Calculated properties

r²SCAN gives KBe4P3 (R-3m) a bulk modulus of 69 GPa.
r²SCAN+U gives orthorhombic yttrium orthoferrite (Pnma) a volume of 11.3 Å³/atom. Experiment gives YFeO3 (Pnma) a volume of 11.19 Å³/atom (diffraction).